Computed values

r²SCAN+rVV10 gives PbO (plumbous oxide) (R3, no. 146) a cell volume per atom of 19.7 Å^3/atom. As measured, PbO (P4/nmm) has a volume of 19.65 Å³/atom (30 K, diffraction).
r2SCAN meta-GGA predicts that Ca2Y2BeN4 (P4/nmm) has a ρ_calc of 4.13 g cm⁻³, an energy relative to competing phases of 14 meV atom⁻¹ and a cohesive energy of 5.42 eV atom⁻¹.
r2SCAN meta-GGA predicts that Fr4Sn2S5 (Cm, no. 8) has a formation energy per atom of -1.07 eV atom⁻¹.
r2SCAN meta-GGA predicts that FeSnGe (P4/mbm) has a maximum on-site magnetic moment of 2.32 μB, a μ_0M_s of 0.00 T, an absolute DOS spin polarization at EF of 0.0 % and an energy change from FM to the most stable non-FM ordering of -62.4 meV per magnetic atom.
r2SCAN meta-GGA gives NaCu3S3 (P3m1, no. 156) (NM calculation) a cell volume per atom of 17.5 Å^3/atom.
r2SCAN meta-GGA gives ZrTi2Si2 (I4/mmm) a formation energy per atom of -0.70 eV atom⁻¹.
r2SCAN meta-GGA predicts that Lu3Pt5Be2Al4 (Immm, no. 71) has a cell volume per atom of 16.1 Å^3/atom.
AFQMC on the volume (with the RPA's size correction and r²SCAN's curve) predicts that KPN2 (I-42d) has an auxiliary-field QMC bulk modulus B of 155 GPa and a V0 (AFQMC) of 12.30 Å^3/atom.
r2SCAN meta-GGA predicts that YIrSi (Pnma, no. 62) has a compression modulus of 152 GPa.
r2SCAN meta-GGA gives KMgVO4 (potassium magnesium orthovanadate) (P6_3, no. 173) a computed band-gap energy of 4.22 eV.
r2SCAN meta-GGA gives KSb4F13 (I-4, no. 82) a formation energy per atom of -2.59 eV atom⁻¹.
r2SCAN meta-GGA predicts that Fe2SeS3 (P21) has a net magnetic moment μ of 0.00 μB per atom.
r2SCAN meta-GGA gives BaLaTi2O5 (P4/mmm, no. 123) (remark: the magnetic order is undecided) a maximum on-site magnetic moment of 0.19 μB, a μ_0M_s of 0.05 T, an absolute DOS spin polarization at EF of 9 % and an energy change from FM to the most stable non-FM ordering of 2 meV per magnetic atom.
r2SCAN meta-GGA predicts that TiNi2Be3 (P6/mmm, no. 191) has a formation energy per atom of -0.41 eV atom⁻¹.
r²SCAN+U predicts that CuTiF6 (copper(II) hexafluorotitanate) (P4/mmm, no. 123) has a cell volume per atom of 15.3 Å^3/atom.
r2SCAN meta-GGA gives Ba3BN3 (P4/mmm, no. 123) a cell volume per atom of 21.1 Å^3/atom.